DFT results

| Formula | Space group | Case | Theory | Remark | Result | lab value |
|---|---|---|---|---|---|---|
| NaO2Cl | C2/c | - | r2SCAN+D3(BJ) | - | static permittivity 4.4 | - |
| Y2LiC3O9F | P-6m2 | - | TASK | - | hole mass (harmonic mean over directions) 1.736 m_e | - |
| Zn2AuMg | P4/mmm | - | HSE06 | - | calculated band gap 0.00 eV | - |
| PbIn2CaI6 | R3 | - | r2SCAN | - | volume 45.2 Å³ per atom | - |
| ferroelectric lithium tantalate | - | +1.6% biaxial strain in the (10-10) plane | PBEsol | without LO-TO splitting | top optical phonon 892 cm⁻¹ | - |
| TiScS | P4/nmm | - | LDA | - | density of states within about 0.2 eV of the Fermi level 1.112 states/eV per atom; largest spin moment on one atom 0.000 μB | - |
| MgZn4Se5 | I-4m2 | -1.5% biaxial strain in the (001) plane | HSE06 | - | calculated band gap 2.63 eV | - |
| InAgIrZr | F-43m | - | TM | - | energy of formation -0.39 eV per atom | - |
| HfNb3CN2 | Imm2 | - | MACE-MPA-0 (machine-learned potential) | - | energy of formation -0.95 eV per atom | - |
| HgZn2AgMg2 | C2/m | - | r2SCAN | - | volume 18.2 Å³ per atom | - |
| Pd2P | Fm-3m | on the lattice of Cu2P | PBEsol | - | density of states within about 0.2 eV of the Fermi level 0.599 states/eV per atom; mean Fermi velocity 6.273 10⁵ m/s | - |
| ceria (CeO2) | - | +1.6% uniaxial strain along [110] | r2SCAN | - | volume 13.4 Å³ per atom | unstrained CeO2 (Fm-3m): volume = 13.19 Å³/atom (295 K, diffraction) |
| AgCu2Lu3O6 | C2/m | - | TASK | doubtful | hole mass (harmonic mean over directions) 4.634 m_e | - |
| rhombohedral aluminum carbide | - | +3% uniaxial strain along [11-20] | PET-MAD-S 1.6 (machine-learned potential) | - | volume 11.7 Å³ per atom | unstrained Al4C3 (R-3m): volume = 11.42 Å³/atom (diffraction) |
| RuLa | P63/mmc | - | HSEsol | without LO-TO splitting | top optical phonon 310 cm⁻¹ | - |
| Cs3ScF6 (cesium hexafluoroscandate) | I4/m | - | r2SCAN | - | hole mass (harmonic mean over directions) 5.495 m_e; highest zone-centre vibration of the computed cell 492.5 cm⁻¹ | - |